Computed values

compound	symmetry	system	functional	remark	result	measured
IrV2RuO6	R3	-	PET-OMat-S (machine-learned potential)	-	elastic constant C44 136.1 GPa; Poisson's ratio (Hill average) 0.408	-
BaSnHf2O6	P4/mmm	-	r²SCAN	-	density 8.241 g/cm³; mean distance to the nearest neighbour 2.246 Å; lattice constant a 5.866 Å; lattice constant c 4.151 Å; mean distance from the Sn site to its 12 nearest neighbours 2.933 Å	-
Cs2Pd3Se4	Fddd	-	PET-OMAD-S (machine-learned potential)	-	volume 28.2 Å³/atom	-
SiO2	I41/amd	-	PBEsol	-	volume 8.6 Å³/atom	SiO2 (P3221): volume 12.58 Å³/atom (298 K, diffraction)
Ga3P2As	P-4m2	-	PBEsol	-	lattice constant a 3.897 Å; lattice constant c 16.52 Å; density 4.581 g/cm³; mean distance to the nearest neighbour 2.381 Å; shortest distance from Ga to its first shell of neighbours 2.365 Å; longest distance from Ga to its first shell of neighbours 2.427 Å	-
1T-HfS2	-	+2% uniaxial strain along [11-20]	PBE+D3(BJ)	-	lattice constant a 3.606 Å; lattice constant c 5.737 Å; density 6.163 g/cm³; mean distance to the nearest neighbour 2.531 Å; shortest distance from S to its first shell of neighbours 2.531 Å; longest distance from S to its first shell of neighbours 2.548 Å	unstrained HfS2 (P-3m1): a = 3.635, c = 5.856 Å, density 6.03 g/cm³
HfMo2TiO8	P2/m	+1.5% uniaxial strain along [001], other dimensions held	SevenNet-l3i5 (machine-learned potential)	-	energy relative to the unstrained cell 1.983 meV/atom; uniaxial stress, positive in tension 3.537 GPa	-
Ga2TeSe	P-6m2	-0.8% uniaxial strain along [11-20]	PBE+D3(BJ)	-	computed band gap 0.25 eV	GaTe0.5Se0.5 (alloy, monoclinic, C2/m): band gap 1.8 eV (nanostructure, photoluminescence)
KI	Pm-3m	+0.8% biaxial strain in the (110) plane	GW (G0W0 from LDA)	-	computed smallest direct gap 5.588 eV	unstrained KI (Fm-3m): band gap 6.34 eV
Mg3CdO4	Pm-3m	-2% biaxial strain in the (001) plane	PET-OMat-S (machine-learned potential)	-	energy relative to the unstrained cell 7.276 meV/atom; mean in-plane stress, positive in tension -5.582 GPa	-
Cs4BiTaF12	P-3m1	-	PBE	-	formation energy -2.93 eV/atom	-
AlGaO3	R3c	+1.2% biaxial strain in the (0001) plane	LDA	without LO-TO splitting	highest zone-center phonon frequency 705 cm-1	-
CdZnO2	Cm	at 12 GPa	PBEsol	-	lattice constant a 11.98 Å; lattice constant b 3.278 Å; lattice constant c 5.877 Å; density 6.904 g/cm³; mean distance to the nearest neighbour 1.964 Å; mean distance from the Cd site to its 4 nearest neighbours 2.126 Å	-
GeHfO2S	P4/mmm	-	r²SCAN	-	volume 16.6 Å³/atom	-
Pd8PI	P-4	-	PET-MAD-S 1.6 (machine-learned potential)	-	formation energy -0.17 eV/atom	-
Mg2CdO3	Immm	+1.5% biaxial strain in the (001) plane	PBEsol	-	volume 10.9 Å³/atom	-
Ga5P3As2	R3m	-0.75% biaxial strain in the (0001) plane	PBE	-	strain normal to the (0001) plane 0.318 %	-
CdGeAs4P2	P-6m2	at 6 GPa	PET-OMAD-S (machine-learned potential)	-	volume 17.6 Å³/atom	-
Ti3W3Al2C4	P3m1	-	PBE	doubtful: it includes the strain energy of another functional's geometry	formation energy -0.45 eV/atom	-
Ga3Al5N3As5	Cm	-	PBEsol	-	formation energy -0.37 eV/atom	-
GeSe	P63mc	-	SCAN	doubtful: it includes the strain energy of another functional's geometry	energy relative to the rocksalt structure 130.6 meV/atom	-
TaNbRu2	P4/mmm	-	PBE	-	resistivity times mean free path, ρλ (mean over directions) 7.811 10⁻¹⁶ Ω m²; resistivity times mean free path, ρλ (in the basal plane) 7.998 10⁻¹⁶ Ω m²; resistivity times mean free path, ρλ (along c) 7.461 10⁻¹⁶ Ω m²; Poisson's ratio (Hill average) 0.341; longitudinal speed of sound in a polycrystal 5.311 km/s; transverse speed of sound in a polycrystal 2.608 km/s	-
TiPd4AlI2	Imm2	+2.4% biaxial strain in the (001) plane	PBE+D3(BJ)	-	lattice constant a 3.945 Å; lattice constant b 4.150 Å; lattice constant c 19.84 Å; density 7.713 g/cm³; mean distance to the nearest neighbour 2.638 Å; shortest distance from Pd to its first shell of neighbours 2.522 Å	-
MgZn3O4	P3m1	+0.5% biaxial strain in the (0001) plane	HSE06@PBE	-	computed smallest direct gap 2.873 eV	MgZn3O4 (alloy, P63mc): band gap 3.83 eV (film, optical absorption)